Compound; Symmetry; Case; Method; Remark; Result; experiment
monoclinic GeCu₂O₄; C2/c, #15; Pb atom occupying a Ge lattice site (PbGe), 1 of 4 replaced; BLYP; doubtful: it includes the strain energy of another functional's geometry; energy of substitution 2.12 eV; -
monoclinic ZnSeF; C2, #5; (100) surface, 10.2-Å-thick slab; HSE06 hybrid DFT; -; E_surf 0.31 J/m2; -
cubic Ti₂WAl; Fm-3m, #225; (110) surface, 6.7-Å-thick slab; r2SCAN meta-GGA; -; electron work function 4.60 eV; -
BaSiO3; P212121; Se substituting for O (site 2 of 3), 1 in 24; HSE06 hybrid DFT; -; energy of substitution 3.41 eV; -
trigonal MgCrF₆; P312, #149; -; PET-OMat-S (machine-learned potential); -; mean atomic volume 11.9 Å³/atom; MgCrF6 (R-3): volume = 12.29 Å³/atom (diffraction)
hexagonal Ca₆Pd₂Ge; P-62m, #189; (10-10) surface, 13.4-Å-thick slab; BEEF-vdW; -; density of states N(E) averaged over approximately EF ± 0.2 eV 0.822 states/eV per atom; -
orthorhombic Co₂HfCSi; Cmcm, #63; neutral vacant C site (VC), cell size N_atoms = 30; SOGGA; -; density of states N(E) averaged over approximately EF ± 0.4 eV 0.695 states/eV per atom; -
Pb3SSe2; P21/m; (010) surface, 8.5 Å film; r2SCAN meta-GGA; -; E_vac − E_VBM 4.75 eV; -
Mo₂SSeTe₂; -; Cl atom occupying a Se lattice site (ClSe) in a sheet, 1 of 6 replaced; r2SCAN+D3(BJ)-ATM; doubtful; electron work function 4.03 eV; -
trigonal GaAlTeS; P3m1, #156; -; r2SCAN+D3(BJ); -; mean atomic volume 25.9 Å³/atom; -
CoSBr; C2/m; -; PBEsol+DMFT; -; "largest persistent d-electron local moment in the paramagnet 0.043 Bohr magnetons; largest unscreened (instantaneous) d-shell local moment 1.317 Bohr magnetons"; -
trigonal ZrTiSe₂Te₂; P3m1, #156; neutral vacant Zr site (VZr), cell size N_atoms = 24; rev-vdW-DF2; -; density of states N(E) averaged over approximately EF ± 0.4 eV 0.486 states/eV per atom; -
Pd2AuZn3; P4/mmm; neutral Au-on-Pd antisite, 24-atom cell, from the pure elements; r2SCAN+SOC; doubtful: it includes the strain energy of another functional's geometry; formation energy 0.72 eV; -
Rb2CuTaSe4; P-1; Cd substituting for Cu, 1 in 4; r2SCAN meta-GGA; -; energy of substitution 1.26 eV; -
rhombohedral Mg₆Ga₅N; R-3c, #167; neutral Ga-on-Mg antisite defect (GaMg), 24-atom supercell, referenced to the pure elements; r2SCAN meta-GGA; -; formation energy 1.12 eV; -
orthorhombic Ba₂AuSe; Pmmn, #59; (001) surface, 9.4-Å-thick slab; DFT (PBEsol); -; density of states N(E) averaged over approximately EF ± 0.2 eV 1.084 states/eV per atom; -
CoPt3Cu2; Pmm2; neutral Co vacancy, 36-atom cell; r2SCAN meta-GGA; -; "average displacement of first-nearest-neighbor atoms away from the defect site -0.011 Å; greatest distance moved by any host atom 0.078 Å"; -
tetragonal NiSe₂; I4₁/amd, #141; (110) surface, 9.7-Å-thick slab; DFT (PBEsol); -; density of states N(E) averaged over approximately EF ± 0.2 eV 0.534 states/eV per atom; -
cubic K₂ScRuO₆; Fm-3m, #225; La atom occupying a Sc lattice site (LaSc), 1 of 4 replaced; DFT (PBEsol); -; energy of substitution 2.06 eV; -
GaAl₃N₃Sb; -; 2D sheet; DFT-LDA; doubtful; density of states N(E) averaged over approximately EF ± 0.4 eV 0.147 states/eV per atom; -
tetragonal ordered Ta₃W₀.₅Mo₀.₅; I4/mmm, #139; neutral Mo-on-W antisite defect (MoW), 32-atom supercell, referenced to the pure elements; r2SCAN+SOC; doubtful: it includes the strain energy of another functional's geometry; formation energy -0.26 eV; -
SrPd2Sb2; P4/nmm; (100) surface, 9.3 Å film; optB88-vdW; doubtful: it includes the strain energy of another functional's geometry; E_surf 0.69 J/m2; -
monoclinic Mn₃IrRhSe₈; Cm, #8; -; HSE06 hybrid DFT; not the ground state; net magnetic moment μ 0.85 μB per atom; -
hexagonal ordered Sn₀.₅Ge₀.₂₅Si₀.₂₅; P-6m2, #187; -; HSE06 hybrid DFT; -; density of states N(E) averaged over approximately EF ± 0.4 eV 0.021 states/eV per atom; -
trigonal FeCo₄; P-3m1, #164; (10-10) surface, 8.5-Å-thick slab; DFT (PBEsol); -; electron work function 4.87 eV; -
monoclinic FeIr₄Rh₃; C2/m, #12; (010) surface, 4.0-Å-thick slab; r2SCAN meta-GGA; doubtful; electron work function 4.64 eV; -
orthorhombic ScAu₃; Pmmn, #59; (100) surface, 9.6-Å-thick slab; DFT-LDA; -; density of states N(E) averaged over approximately EF ± 0.2 eV 0.492 states/eV per atom; -
Pd3Au2Al; Cmmm; (010) surface, 12.4 Å film; r2SCAN meta-GGA; -; E_surf 1.53 J/m2; -
tetragonal Pt₃Cu₂; P4/m, #83; neutral Cu-on-Pt antisite defect (CuPt) (next to 4 Cu and 8 Pt), cell size N_atoms = 30; r2SCAN meta-GGA; -; "average displacement of first-nearest-neighbor atoms away from the defect site -0.032 Å; greatest distance moved by any host atom 0.050 Å"; -
orthorhombic BeGeN₂; Pna2₁, #33; -; DFT (PBEsol); -; mean atomic volume 9.2 Å³/atom; -
monoclinic CaIrNi; C2/m, #12; -; DFT (PBEsol); -; density of states N(E) averaged over approximately EF ± 0.4 eV 0.729 states/eV per atom; -
orthorhombic Ta₅Co; Cmmm, #65; (010) surface, 13.3-Å-thick slab; r2SCAN meta-GGA; -; electron work function 4.67 eV; -